DFT results

Sr9In3O2 (strontium indium oxide) (No. 164), neutral In monovacancy (V_In) (site 1 of 2), 28-atom cell, μ_i = μ_i(pure element); HSE06 (remark: doubtful: it includes the strain energy of another functional's geometry); defect formation energy: 1.8 eV
GaSc4GeC2 (No. 187), (11-20) face, 4.9 Å thick layer; PBEsol; work function: 3.2 eV
Ag11CuSn3Sb (silver copper tin antimonide) (No. 25), neutral Ag monovacancy (V_Ag) (site 6 of 6), simulation box of 32 atoms; r2SCAN; density of states within about 0.4 eV of the Fermi level: 0.275 states/eV per atom
Sr2ScZrO6 (strontium scandium zirconium oxide) (No. 14), neutral Zr monovacancy (V_Zr), simulation box of 40 atoms; r2SCAN; mean outward shift of the defect site's first shell of neighbours: 0.064 Å; largest shift of a host atom: 0.356 Å
rock-salt NaH; r2SCAN+D3(BJ); shear modulus (Hill average): 23.47 GPa; Young's modulus (Hill average): 54.21 GPa; elastic constant C11: 55.36 GPa; elastic constant C12: 11.60 GPa; elastic constant C44: 24.59 GPa; Poisson's ratio (Hill average): 0.155
Li2SiSe3 (No. 36); PBEsol (remark: doubtful); hole mass (harmonic mean over directions): 1.027 m_e
KYIn2Cl6 (potassium yttrium indium chloride) (No. 146), neutral In monovacancy (V_In) (site 2 of 2), 30-atom cell, μ_i = μ_i(pure element); PBEsol; defect formation energy: 1.0 eV
BiSb5Se6Te3 (No. 8), ultrathin sheet, 1L nanosheet; rMS-RPBEl; electron affinity: 4.5 eV
orthorhombic MgGeN2 (No. 33), Ru-on-Ge substitution (Ru_Ge), on 1 of 8 sublattice sites; HISS; calculated widest gap near the Fermi level: 3.118 eV; calculated gap between filled and empty levels: 3.118 eV [measured: MgGeN2 (Pna21): band gap 4.28 eV (film, optical transmittance)]
alpha-Bi2SeO5 (No. 39), neutral Xe at an interstitial site (Xe_i), simulation box of 32 atoms; HSE06@PBE; calculated widest gap near the Fermi level: 3.815 eV; calculated gap between filled and empty levels: 3.815 eV
Ca4IrO6 (R-3c), Mg substituting for Ca (6-fold site), 1 in 16; LDA; calculated widest gap near the Fermi level: 2.464 eV; calculated gap between filled and empty levels: 0.000 eV
GaIn2PSb2 (No. 119), (1 0 0) face, 4.4 Å thick layer; HISS; calculated smallest direct gap: 1.545 eV